Simulation summary

C5H5Br2N [Pca21] by vdW-DF-C09 (remark: doubtful: it relaxed to a cell whose proportions differ from the given one's by over 8%) → volume 12.6 Å³/atom [experiment: volume 13.59 Å³/atom (293 K, diffraction)]
CrLiTe$_{2}$ [P-3m1] by PET-OMat-S (machine-learned potential) → formation energy -0.55 eV/atom
Ga$_{2}$Co$_{3}$Mn [P-3m1] by MACE-MPA-0 (machine-learned potential) → elastic constant C44 77.38 GPa, Poisson's ratio (Hill average) 0.281, longitudinal speed of sound in a polycrystal 5.813 km/s, transverse speed of sound in a polycrystal 3.210 km/s, elastic Debye temperature 466.1 K
Fe$_{2}$VB$_{4}$ [Immm] by SevenNet-0 (machine-learned potential) → volume 7.9 Å³/atom
P$_{2}$O$_{2}$Te [I4/mmm] by r2SCAN meta-GGA (remark: without LO-TO splitting) → highest zone-center phonon 422 cm-1
Al$_{6}$RhIrW$_{4}$ [P-3m1] by HSE06 hybrid DFT → calculated band gap 0.00 eV
hexagonal-diamond Ge, +4.5% biaxial strain in the (11-20) plane by r2SCAN meta-GGA → strain normal to the (11-20) plane -1.299 %
CaSe [P6$_{3}$/mmc] by DFT (PBEsol) → density 3.841 g/cm³, mean distance to the nearest neighbour 2.955 Å, lattice constant a 4.088 Å, lattice constant c 7.113 Å, mean distance from the Ca site to its 6 nearest neighbours 2.955 Å [experiment: CaSe (B1, Fm-3m): density 3.77 g/cm³]
MnSr$_{3}$N$_{3}$ [Cmcm] by DFT (PBEsol) → volume 17.4 Å³/atom
W$_{3}$S$_{4}$Se$_{2}$ [P3m1] by r2SCAN+D3(BJ) → volume 19.3 Å³/atom
Bi$_{2}$S$_{2}$Te [I4/mmm] by r2SCAN meta-GGA → lattice constant a 4.601 Å, lattice constant c 13.19 Å, density 7.249 g/cm³, mean distance to the nearest neighbour 2.935 Å
Rh7Au [Fm-3m] by HSE06 hybrid DFT → bulk modulus 266 GPa